Calculations on a (101̄2)-oriented surface of Sc₃Hf₂Sb₃ (space group #193) with r2SCAN meta-GGA yield a surface formation energy of 1.3 J/m^2.
With r2SCAN meta-GGA, we obtain for a (101̄2)-oriented surface of TaRu₃ (space group #187) a surface formation energy of 2.7 J/m^2.
With r2SCAN meta-GGA, we obtain for Hf₂S (space group #12) a modulus of rigidity of 52 GPa and a modulus of elasticity of 134 GPa.
With r²SCAN+rVV10, we obtain for (NO₂)₈Mo(AsF₆)₇F₆ (space group #2) (remark: the magnetic order is undecided) a maximum magnetic moment on an individual atom of 0.48 μB, a volume magnetization μ_0M of 0.01 T and a FM stabilisation energy against the most favourable competing order of 0.0 meV per magnetic atom.
Calculations on a (131)-oriented surface of LiSc₂O₃ (space group #12) with r2SCAN meta-GGA (remark: on (131), with the saddle 0.05 eV below the gas) yield a r²SCAN barrier height E_b for dissociative chemisorption of gaseous H₂ of 0 eV.
Calculations on Hf₂CoIn (space group #225) with r²SCAN+rVV10 yield a calculated density of 11.85 g/cm^3, a formation energy with respect to competing phases of 172 meV per atom, a cohesive energy of the solid of 5.44 eV atom⁻¹ and a DOS at the Fermi level of 0.10 per eV per atom.
Calculations on the O self-interstitial in cassiterite (SnO₂) with r²SCAN, against HSE06's band edges yield a position of the defect's donor level below E_CBM of 2.07 eV and an ionization energy of the deepest defect level, measured from the nearer band edge of 0.77 eV.
Calculations on Ti2WIn (space group P4/mmm) with r2SCAN meta-GGA yield a total magnetic moment per atom of 0.0 μ_B/atom.
Calculations on Zr₄NiP (space group #97) with r2SCAN meta-GGA yield a volume of 18 Å³ per atom.
With r2SCAN meta-GGA, we obtain for Sr₂Ta₂O₇ (space group #36) a calculated density of 7.00 g/cm^3, a formation energy with respect to competing phases of -11 meV per atom and a cohesive energy of the solid of 6.91 eV atom⁻¹.
With r2SCAN meta-GGA, we obtain for Hf₁₂Mo₄C₁₅F (space group #160) (treated as non-magnetic) a ΔE_f of -0.9 eV atom⁻¹.
Calculations on BaCuScTe₃ (space group #63) with r²SCAN+rVV10 yield a volume of 29 Å³ per atom.
Calculations on Pr₂ZnBi₄ (space group #115) with r2SCAN meta-GGA yield a bulk modulus of 56 GPa.
Calculations on MgGa2SiN4 (space group I-42m) with r2SCAN meta-GGA yield a calculated density of 4.70 g/cm^3, a formation energy with respect to competing phases of 29 meV per atom and a cohesive energy of the solid of 4.88 eV atom⁻¹.
Experimentally, SbOF (Pnma) has a volume of 16.62 Å³/atom (diffraction). Calculations on M-SbOF with HSE06+D3 yield a volume of 16 Å³ per atom.
Calculations on a (213̄0)-oriented surface of hexagonal InGaO₃ with r2SCAN meta-GGA yield a surface formation energy of 1.4 J/m^2.